Simulation summary

Calculations on Y$_3$BiO$_4$Se$_2$ (space group Amm2, no. 38) (under biaxial strain of +1% in the (010) plane) with r²SCAN yield a cell volume per atom of 18.1 Å³/atom.
With PET-OMat-S (machine-learned potential), we obtain for Sn$_2$Ge$_3$SSe$_4$ (space group Cm, no. 8) a lowest zone-center optical phonon frequency (negative if imaginary) of -106.0 cm-1.
Calculations on CoPd$_2$Mn (space group Cm, no. 8) with GGA-PBE yield a density of states within about 0.2 eV of the Fermi energy of 0.765 states/eV per atom, a ⟨v$_F$⟩ of 3.216 10⁵ m/s, an electron spin polarization in an energy window around E$_F$ of -60.48 % and a largest on-site spin moment of 3.690 μ_B.
Calculations on a 2D form of SnNb$_2$S$_6$ with GGA-PBEsol yield a work function φ of 5.56 eV.
Calculations on InGaNAs (space group I2$_1$2$_1$2$_1$, no. 24) with HSEsol (remark: doubtful: the step to a band edge, which was taken from another method's bands, may not hold here) yield a calculated bandgap energy of 0.00 eV.
With GGA-PBE, we obtain for Pb$_4$Zn$_2$SeTe$_5$ (space group Pm, no. 6) (under uniaxial strain of -1% in the [100] direction) (remark: doubtful) a directionally averaged hole effective mass (harmonic mean) of 0.505 m_0.
With GW (G0W0 from PBE), we obtain for SrTiO$_3$ (space group P4mm, no. 99) a calculated minimum direct band gap of 3.765 eV. Experimentally, SrTiO3 (cubic perovskite) has a smallest direct gap of 3.75 eV (Γ-Γ).
With MACE-MPA-0 (machine-learned potential), we obtain for Sr$_2$SnTiO$_6$ (space group Fm$\bar{3}$m, no. 225) a cell volume per atom of 13.0 Å³/atom.
Calculations on La6CdInC2 (space group P4/mmm) (+2.4% biaxial strain in the (110) plane) with GGA-PBEsol yield a density of states within about 0.2 eV of the Fermi energy of 1.004 states/eV per atom, a strain energy E$_s$ of 9.818 meV atom⁻¹ and a mean in-plane stress σ$_∥$ (positive = tensile) of 2.416 GPa.
With HSE, we obtain for In2MoO6 (space group P42/mnm) a calculated minimum direct band gap of 2.229 eV.
With HSE06@PBE, we obtain for W$_2$MoO$_9$ (space group Cmmm, no. 65) (under biaxial strain of -1.5% in the (100) plane) a calculated bandgap energy of 1.92 eV.
Calculations on tetragonal BaTiO3 (space group P4mm) (-3% biaxial strain in the (100) plane) with GGA-PBEsol yield a c of 3.939 angstrom, a mass per unit volume of 6.319 g/cm³, an average nearest-neighbor distance of 2.089 angstrom, a d$_{min}$(Ti–first shell) of 1.880 angstrom, a longest Ti–neighbour distance in the first coordination sphere of 2.059 angstrom and an ε$_{zz}$ (z normal to the (100) plane) of 2.150 %. In the lab, unstrained BaTiO3 (perovskite, P4mm) shows a density of 6 g/cm³ (approximate). In the lab, unstrained BaTiO3 (tetragonal perovskite, P4mm) shows a = 3.996, c = 4.032 Å (300 K, powder XRD).
With r2SCAN+rVV10, we obtain for MoSnSe$_4$ (space group P$\bar{6}$m2, no. 187) (constrained to the MoReSe$_4$ lattice) a calculated bandgap energy of 0.00 eV.
With r²SCAN, we obtain for NbW$_2$Mo (space group Pmmm, no. 47) a density of states within about 0.2 eV of the Fermi energy of 0.390 states/eV per atom and a ⟨v$_F$⟩ of 7.918 10⁵ m/s.
Calculations on ordered ZnSe$_{0.5}$Te$_{0.5}$ (space group P3m1, no. 156) (at a pressure of 2 GPa) with PW91 yield a lowest zone-center optical phonon frequency (negative if imaginary) of 45.60 cm-1.
With DFT-LDA, we obtain for YGa$_2$ (space group P6/mmm, no. 191) a ΔH$_f$ of -0.73 eV per atom. When it is measured, the formation enthalpy is -204 kJ/mol, or -0.706 eV per atom (give or take 0.024, by direct synthesis calorimetry).
With PET-MAD-S 1.6+D3(BJ) (machine-learned potential), we obtain for MgS (space group P6$_3$mc, no. 186) (under biaxial strain of -1.5% in the (11$\bar{2}$0) plane) a cell volume per atom of 22.0 Å³/atom. In experiments on unstrained MgS (Fm-3m), the volume is 17.61 Å³/atom (diffraction).
Calculations on Ni$_3$Zn (space group Pm$\bar{3}$m, no. 221) (constrained to the Ni$_3$Si lattice) with GGA-PBEsol yield a magnetic moment per atom of 0.31 μB/atom.
With GGA-PBEsol, we obtain for Cd$_2$HgZn$_3$Te$_6$ (space group P3m1, no. 156) a directionally averaged hole effective mass (harmonic mean) of 0.137 m_0.
With r²SCAN, we obtain for Pd (space group I4/mmm) a density of states within about 0.2 eV of the Fermi energy of 1.354 states/eV per atom and a ⟨v$_F$⟩ of 4.487 10⁵ m/s.
Calculations on PbTiO$_3$ (space group Pm$\bar{3}$m, no. 221) (constrained to the PbSnO$_3$ lattice) with DFT-LDA yield a lowest zone-center optical phonon frequency (negative if imaginary) of -273.0 cm-1.
With rev-vdW-DF2, we obtain for ordered Ba$_{0.2}$Sr$_{0.8}$ (space group R$\bar{3}$m, no. 166) a calculated bandgap energy of 0.00 eV.
With CHGNet 0.3.0 (machine-learned potential), we obtain for alpha-rhombohedral B a cell volume per atom of 7.3 Å³/atom. As measured, it has a volume of 7.32 Å³/atom (diffraction).
Calculations on IrRhPd$_2$ (space group C2/m, no. 12) with DFT-LDA yield a density of states within about 0.2 eV of the Fermi energy of 1.444 states/eV per atom and a ⟨v$_F$⟩ of 3.455 10⁵ m/s.